Task: estimate the PET-OMAD-S (machine-learned potential) result for orthorhombic NiGe (space group Pnma).
Answer: volume 13 Å^3/atom
As measured, it has a volume of 13.40 Å³/atom (diffraction).

Q: What does PBE give for NbWSi4 (space group Amm2) (+1.5% biaxial strain in the (010) plane)?
A: The mean density of states in a window of roughly ±0.2 eV centred on E_F is 0.612 states/eV per atom, the E(ε) − E(0) is 5.292 meV per atom and the average in-plane stress (tensile positive) is 3.846 GPa.

Q: What does GLLB-SC give for ordered Ge0.25Si0.75O2 (space group Cmmm) (+1% biaxial strain in the (001) plane, other dimensions held)?
A: The theoretical minimum direct band gap is 6.162 eV.

Q: What does MACE-MPA-0 (machine-learned potential) give for Hf2Ni2GeSi (space group Pmn21)?
A: The B_0 is 160 GPa.

Task: estimate the PBEsol result for FeSe (space group R-3m).
Answer: volume 15 Å^3/atom
Measurements on FeSe (P4/nmm) find a volume of 19.65 Å³/atom (293 K, diffraction).

Q: What does r2SCAN+D4 give for cuprite (Cu2O) (+1.5% shear strain between [001] and [110])?
A: The electron effective mass is 0.90 m_e.
As measured, unstrained Cu2O (cuprite, Pn-3m) has an electron mass of 0.99 m_e (polaron mass, uncorrected).

Task: estimate the PBE result for TaWCN (space group R3m) (remark: doubtful: it includes the strain energy of another functional's geometry).
Answer: E_form -0.3 eV/atom

Task: estimate the SevenNet-l3i5 (machine-learned potential) result for YScO3 (space group R-3c).
Answer: volume 13 Å^3/atom

Q: What does PBEsol+D3(BJ) give for Mg2SiO4 (space group Fd-3m) (remark: doubtful)?
A: The hole effective mass (harmonic mean over directions) is 2.598 m_e.

Q: What does GW (G0W0@PBE) give for TiPtS4 (space group P2/m)?
A: The theoretical minimum direct band gap is 1.041 eV.

Q: What does r2SCAN give for Sr2RhMnO6 (space group P-3m1)?
A: The maximum spin magnetic moment on a single atom is 2.730 μB.

Task: estimate the r2SCAN result for In5GaN6 (space group P3m1) (-1% uniaxial strain along [11-20]).
Answer: volume 15 Å^3/atom